Q: What does r2SCAN+SOC give for ZrTiCo2Cu2In2 (P-4m2)?
A: The cell volume per atom is 15.0 Å³/atom.

Q: What does AM05 give for hexagonal RbBaBi (P6<sub>3</sub>/mmc)?
A: The cell volume per atom is 41.6 Å³/atom.

Task: estimate the DFT-PBEsol result for quaternary Heusler VFeCoSi.
Answer: cell volume per atom 10.9 Å³/atom

Q: What does DFT-HSE06 give for tetragonal WMo<sub>8</sub> (I4/mmm)?
A: The cell volume per atom is 15.5 Å³/atom.

Task: estimate the DFT-PBEsol result for tetragonal Cs<sub>2</sub>Na<sub>2</sub>Mg<sub>4</sub>As<sub>3</sub>P (I4mm) (at 2 GPa).
Answer: cell volume per atom 25.7 Å³/atom

Task: estimate the rev-vdW-DF2 result for monoclinic Sc<sub>4</sub>TiO<sub>8</sub> (C2/m).
Answer: cell volume per atom 12.2 Å³/atom

Task: estimate the HISS result for tetragonal SrYAl<sub>4</sub> (I-4m2).
Answer: cell volume per atom 24.7 Å³/atom

Q: What does DFT-r2SCAN give for Hg3SSe2 (P3m1) (at 4 GPa)?
A: The cell volume per atom is 26.6 Å³/atom.

Task: estimate the HISS result for tetragonal Rh<sub>2</sub>NiIn<sub>4</sub> (I4/mmm).
Answer: cell volume per atom 17.8 Å³/atom

Q: What does DFT-PBEsol give for monoclinic Ca<sub>2</sub>Pb<sub>3</sub>O<sub>8</sub> (C2/m) (at 5 GPa)?
A: The cell volume per atom is 14.5 Å³/atom.

Task: estimate the PET-OMat-S (machine-learned potential) result for Mg2ScZn (P4mm).
Answer: cell volume per atom 20.7 Å³/atom

Q: What does DFT-r2SCAN give for tetragonal NaO (P4<sub>2</sub>/mnm)?
A: The cell volume per atom is 14.3 Å³/atom.
In experiments on NaO (P-62m), the volume is 12.48 Å³/atom (diffraction).